DFT results

We ran DFT-PBEsol on rhombohedral La2GaNiO6 (R-3) and found that its DOS within ~0.2 eV of EF is 0.202 states/eV per atom, its spin polarization near the Fermi level is 91.18 % and its maximum atom-resolved spin moment is 0.764 μB.
Measurements on SnS (Pnma) find a smallest direct gap of 1.3 eV (alpha-SnS, orthorhombic Pnma, single crystal, 300 K, spectroscopic ellipsometry). When orthorhombic tin(II) sulfide (Pnma) is calculated with optB86b-vdW, the computed smallest valence-to-conduction band gap at the same k-point is 0.887 eV.
When Sc3Ru2Al (P4/mmm) is calculated with DFT-PBEsol, the lowest optical phonon frequency at Γ (imaginary shown as negative) is 110.4 1/cm, the phonon-induced electrical resistivity parallel to the basal plane at 300 K is 8.472 micro-ohm cm, the phonon-limited resistivity along the c axis at 300 K is 14.30 micro-ohm cm, the λep is 0.257 and the 300 K electron mean free path is 13.29 nm.
When SiO2 (P3221) is measured, the volume is 12.56 Å³/atom (diffraction). We ran AM05 on α-quartz silicon dioxide (P3221) and found that its mean atomic volume is 13.2 A^3/atom.
When orthorhombic FeB2 (iron diboride) (Pnma) (external pressure of 10 GPa) is calculated with DFT-r2SCAN, the lowest optical phonon frequency at Γ (imaginary shown as negative) is 262.1 1/cm, the lattice thermal conductivity (κxx + κyy + κzz)/3 at 300 K is 63.61 W/(m·K) and the mean phonon thermal conductivity κph at 300 K, excluding phonon-isotope scattering is 66.80 W/(m·K).
When orthorhombic cesium lead tribromide (uniaxially strained by -2.4% along [100]) is calculated with DFT-r2SCAN, the lowest optical phonon frequency at Γ (imaginary shown as negative) is 19.63 1/cm, the mean high-frequency relative permittivity is 3.665 and the polarization-averaged long-wavelength refractive index is 1.914.
When NaCl-type magnesium telluride (biaxially strained by +0.5% in the (001) plane) is calculated with DFT-r2SCAN, the energy relative to the unstrained structure is 0.428 meV atom⁻¹ and the mean biaxial stress (tension positive) is 0.519 GPa.
We ran PET-MAD-S 1.6 (machine-learned potential) on In4AsPBi2 (I-4) (+0.75% biaxial strain in the (001) plane) and found that its lowest optical phonon frequency at Γ (imaginary shown as negative) is 36.98 1/cm.
When tetragonal TiPt6Pd (P4/mmm) (external pressure of 10 GPa) is calculated with DFT-r2SCAN, the mean atomic volume is 14.6 A^3/atom.
When LaSiAl (P63/mmc) (on the lattice of LaGaAl) is calculated with DFT-HSE06 (remark: doubtful), the DOS within ~0.2 eV of EF is 0.211 states/eV per atom.
We ran DFT-r2SCAN on cubic Nb3CrRu4 (Im-3m) and found that its mean atomic volume is 15.3 A^3/atom.
When unstrained RuSn2 (I4/mcm) is measured, a = 6.389, c = 5.693 Å (diffraction). We ran DFT-r2SCAN on RuSn2 (I4/mcm) (-1.6% biaxial strain in the (100) plane) and found that its c is 5.675 angstrom, its density is 9.772 g/cc, its mean nearest-neighbour distance is 2.765 angstrom, its d_min(Sn–first shell) is 2.765 angstrom, its distance from tin to the furthest atom in its first coordination sphere is 3.539 angstrom and its out-of-plane strain normal to (100) is 1.200 %.